Computed values

formula  space group  system  measured  functional  remark  result
monoclinic ZrSiO4  C2, no. 5  -  ZrSiO4 (amorphous): band gap = 6.0 eV  PBEsol0  -  calculated electronic band gap 7.17 eV
TiO2  Pnma  -  TiO2 (anatase, I41/amd): smallest direct gap = 3.5 eV  DFT (PBEsol)  -  calculated smallest valence-to-conduction band gap at the same k-point 3.280 eV
tetragonal SnBaF4  -  +2% uniaxial deformation along [110]  -  PBE+D3(BJ)  -  volume per atom 17.6 Å3/atom
HfSn3O8  Cmmm  -0.5% biaxial strain in the (001) plane  -  DFT (PBE)  without LO-TO splitting  highest Γ-point phonon frequency 738 cm^-1
Pt3SSe3Te2  P3m1  -  -  optB88-vdW  doubtful  mean density of states in a window of roughly ±0.2 eV centred on EF 0.304 states/eV per atom
A-type Y2O3  P-3m1, no. 164  biaxial ε∥ = +1%, (11-20) plane  -  DFT (PBE)  -  strain energy Es 1.521 meV atom⁻¹; mean in-plane stress σ∥ (positive = tensile) 1.891 GPa
tetragonal GaAlB2N4  P-42m, no. 111  -  -  PBE0@PBE  -  calculated electronic band gap 5.31 eV
full-Heusler Ni2MnSb  -  -  saturation moment per atom = 0.825 μB  DFT (PBE)  -  total magnetic moment per atom 0.93 Bohr magnetons per atom
BaPb2As2O8  P1  +2% biaxial strain in the (010) plane, other dimensions held  -  DFT (PBEsol)  -  reciprocal of the direction-averaged inverse hole effective mass 1.694 m_e; strain energy Es 4.569 meV atom⁻¹; mean in-plane stress σ∥ (positive = tensile) 2.585 GPa
orthorhombic TiFeBiPbO6  Imm2, no. 44  biaxial ε∥ = +2%, (001) plane  -  DFT (PBEsol)  -  total magnetic moment per atom 0.50 Bohr magnetons per atom
α-quartz SiO2  P3121  -  SiO2 (P42/mnm): optical gap = 8.75 eV (single crystal, 290 K, optical absorption threshold)  PBE+D3  -  calculated smallest valence-to-conduction band gap at the same k-point 6.003 eV
Sr2ZrTiO6  Amm2  -  -  DFT (PBE)  -  volume per atom 13.7 Å3/atom